Calculated properties

Formula  Symmetry  Method  Remark  Result  measured
CuZn2(AsO4)2  P-1  Boltzmann equation in r²SCAN+U  without scattering by spins  ratio of κph along the most conductive direction to that along the least conductive (300 K, Boltzmann equation, r²SCAN+U) 2.05; κ_lat along the lowest-conductivity axis (T = 300 K, BTE, r²SCAN+U) 3.72 W/(m K); directionally averaged κL at room temperature (BTE, r2SCAN+U) 5.82 W/(m K); orientationally averaged lattice contribution to the thermal conductivity for a crystallite size of 20 nm at room temperature (DFT+U, r2SCAN functional) 2.61 W/(m K)  -
chromium(III) tantalate  No. 109  HSE06, on the structure from r²SCAN+U, of the electrons alone, at long wavelengths  -  optical birefringence 0.112; refr. index 2.224  -
wurtzite magnesium telluride  No. 186  G₀W₀@r²SCAN  -  electron energy at the onset of rapid impact ionization from G0W0 7 eV; theoretical G₀W₀ QP energy gap taken as input to the ionization rates 4.07 eV; G0W0 onset energy for rapid impact ionization by hot holes 9.8 eV; G0W0 quasiparticle lifetime of electrons 15 eV above the conduction band minimum 0.49 fs  band gap 3.49 eV (β, wurtzite, direct)
zirconium manganese silicide (ZrMnSi2)  No. 71  DFT (r2SCAN)  -  mean atomic volume 15 Å³/atom  volume 14.72 Å³/atom (diffraction)